monoclinic Hg2As3P (No. 5) by r2SCAN -> volume 25 Å³ per atom
cubic Tc2Y (No. 227) by r2SCAN -> volume 18 Å³ per atom; vs experimental value: Tc2Y (P63/mmc): volume 18.43 Å³/atom (diffraction)
hexagonal CuPtSr2Sb2 (No. 187) by r2SCAN+rVV10 -> volume 26 Å³ per atom
rhombohedral InPt11Ba4 (No. 166) by r2SCAN -> volume 25 Å³ per atom
Li2CuSi (F-43m) by r2SCAN -> volume 12 Å³ per atom
trigonal Y2NBr2 (No. 164) by r2SCAN -> volume 23 Å³ per atom
tetragonal MgAgCs3Se2I2 (No. 119) by r2SCAN -> volume 37 Å³ per atom
monoclinic VK3O3 (No. 12) by r2SCAN+U -> volume 18 Å³ per atom
hexagonal Ti3CoI2 (No. 186) by r2SCAN -> volume 24 Å³ per atom
chalcopyrite AlAgS2 by r2SCAN+rVV10 -> volume 21 Å³ per atom; vs experimental value: volume 20.80 Å³/atom (diffraction)
triclinic Be5ZnMg6Si6O24 (No. 1) by r2SCAN -> volume 11 Å³ per atom
monoclinic SnZn3K2P4 (No. 8) by HSE06 -> volume 23 Å³ per atom